Simulation summary

PbBi2ZrO6 (space group Pmm2) | TPSS | CBM effective mass: 0.55 mₑ
KMnSb (space group P4/nmm, No. 129) | HSE | theoretical band gap: 1.82 eV
Hf$_{2}$CO (space group R$\bar{3}$m, No. 166) | GGA-PBEsol | heat of formation: -1.86 eV/atom
Co3Sn2S2 (space group R-3m), -3% biaxial strain in the (11-20) plane | PET-OMat-S (machine-learned potential) | total energy per atom referenced to zero strain: 18.52 meV atom⁻¹ | ⟨σ$_{∥}$⟩ (tension positive): -6.537 GPa
hcp Hf | MACE-MPA-0 (machine-learned potential) | average volume per atom: 22.4 Å³/atom; vs experiment: volume 22.35 Å³/atom (diffraction)
ordered Al$_{0.5}$InGa$_{0.5}$NAs (space group P2, No. 3), uniaxial strain ε = -1.6% along [010] | MACE-MPA-0 (machine-learned potential) | total energy per atom referenced to zero strain: 0.850 meV atom⁻¹ | σ (uniaxial, tension positive): -0.895 GPa
Cu$_{6}$FeGeS$_{8}$ (space group F$\bar{4}$3m, No. 216), -2.4% biaxial strain in (001), no Poisson relaxation | GGA-PBEsol | net magnetic moment μ: 0.15 μB/atom
ordered Mg$_{0.25}$Cd$_{0.25}$Zn$_{0.5}$Te (space group Cm, No. 8) | PBE+D3(BJ) | CBM effective mass: 0.09 mₑ
ordered GaP$_{0.5}$Sb$_{0.5}$ (space group P$\bar{4}$m2, No. 115) | SevenNet-0 (machine-learned potential) | heat of formation: -0.23 eV/atom
CdO, two-dimensional crystal, biaxially strained in plane by -1.2% | LDA (remark: doubtful) | total energy per atom referenced to zero strain: 5.014 meV atom⁻¹ | avg. in-plane σ$_{2D}$ (tension > 0): -1.197 N/m
Co$_{4}$Pd (space group Cmcm, No. 63), uniaxially strained by +3% along [100], zero transverse strain | GGA-PBE | net magnetic moment μ: 1.48 μB/atom
PbSi$_{3}$C$_{4}$ (space group P3m1, No. 156) | MACE-MPA-0 (machine-learned potential) | lowest zone-center optical phonon frequency (negative if imaginary): 91.48 1/cm
ordered PbZr$_{0.5}$Ti$_{0.5}$O$_{3}$ (space group P4mm, No. 99) | r²SCAN (remark: doubtful: it includes the strain energy of another functional's geometry) | heat of formation: -2.68 eV/atom
ordered Ta$_{0.5}$Nb$_{0.5}$HfGe$_{2}$ (space group Pmmm, No. 47), -1.2% (001) biaxial strain | PET-MAD-S 1.6 (machine-learned potential) | average volume per atom: 17.3 Å³/atom
ordered Hf$_{0.25}$Zr$_{0.5}$Ti$_{0.25}$O$_{2}$ (space group P2, No. 3) | r²SCAN | shortest Hf nearest-neighbour distance: 2.024 Å | first-shell Hf bond distance (max.): 2.141 Å
Li$_{7}$TaO$_{6}$ (space group R3, No. 146) | GGA-PBEsol | hole conductivity effective mass (directional harmonic mean): 1.124 mₑ
ordered Cd$_{0.25}$Zn$_{0.75}$Se$_{0.5}$Te$_{0.5}$ (space group Pm, No. 6), +1.2% (001) biaxial strain | r²SCAN | first-shell Te bond distance (max.): 2.806 Å | lattice strain perpendicular to the (001) planes: -0.840 %
HfSi7C8 (space group P3m1) | GFN1-xTB (tight binding) | average volume per atom: 11.9 Å³/atom
Mn$_{3}$PtN (space group R$\bar{3}$m, No. 166), +3% (10$\bar{1}$0) biaxial strain | GGA-PBEsol | net magnetic moment μ: 0.00 μB/atom
Y$_{2}$WO$_{6}$ (space group Cmce, No. 64), using the Bi$_{2}$WO$_{6}$ cell parameters | r²SCAN | theoretical band gap: 1.14 eV
TlIn (space group P4/mmm) | GGA-PBE | D$_{calc}$: 9.154 g/cm^3 | average nearest-neighbor distance ⟨d$_{NN}$⟩: 3.369 Å
HfTi$_{5}$C$_{3}$N$_{3}$ (space group Cm, No. 8), +2.4% (100) biaxial strain | GGA-PBEsol | theoretical band gap: 0.00 eV
L11 CoPt, uniaxial strain ε = -3% along [0001] | GGA-PBE | electronic density of states near the Fermi level (within about 0.2 eV): 1.056 states/eV per atom | average Fermi velocity: 3.866 10⁵ m/s | DOS spin polarization near E$_{F}$: -64.53 % | maximum local spin moment: 1.874 Bohr magnetons; vs experiment: unstrained CoPt (CuAuI type, P4/mmm): ordered moment 1.6 μB (for Co, ordered)
Si-II, uniaxial strain ε = +3% along [110] | GGA-PBE (remark: without LO-TO splitting) | maximum zone-center phonon frequency (no LO-TO splitting): 311 1/cm; vs experiment: unstrained Si (diamond cubic, Fd-3m): highest zone-centre phonon 520 cm⁻¹ (single crystal, micro-Raman)